First-principles data

Cd2Hg2S3Se (P3m1), (11-20) surface, 10.7 Å film | HSE06 hybrid DFT | calculated band gap: 2.08 eV
Cd4MgSe3Te2 (R3m, no. 160) | PBE+D4 | calculated band gap: 0.39 eV
NbWO4 (Cmmm, no. 65) | optB88-vdW | calculated band gap: 0.00 eV
wurtzite ZnS (P63mc), (11-20) surface, 7.6 Å film | PBE+D3 | calculated band gap: 2.82 eV [expt.: bulk ZnS (2H, P63mc): band gap 3.91 eV (2 K, gap at Gamma)]
Sb4Se3Te3 (Pm, no. 6), 2D sheet, 2 layers thick | PBE+D3 | calculated band gap: 0.38 eV [expt.: bulk Sb2Se1.5Te1.5 (alloy): optical gap 0.09 eV (optical properties)]
(110) monoclinic CoGe surface, t_film = 10.6 Å | GGA-PBEsol | calculated band gap: 0.00 eV [expt.: bulk CoGe (P213): band gap 0 eV (metallic, no gap)]
(11-20) ScYO3 surface (P3m1, no. 156), t_film = 7.1 Å | MS2 | calculated band gap: 3.12 eV [expt.: ScYO3 (amorphous): band gap 6.0 eV (film)]
(11-20) VNbCO surface (R3m, no. 160), t_film = 9.1 Å | GGA-PBEsol | calculated band gap: 0.00 eV
Pt2Mo-type VNi2 (Immm), (010) surface, 3.5 Å film | DFT-LDA | calculated band gap: 0.00 eV
(11-20) Sn2KAsBr2 surface (P-6m2, no. 187), t_film = 4.2 Å | HSE06 hybrid DFT | calculated band gap: 1.80 eV
WMoS4 (C2/m) | LAK | calculated band gap: 0.98 eV [expt.: WMoS4 (alloy, P63/mmc): band gap 1.4 eV (photoluminescence at ambient conditions)]
HfSSe (P-3m1), sheet, 1 layer | GLLB-SC | calculated band gap: 1.55 eV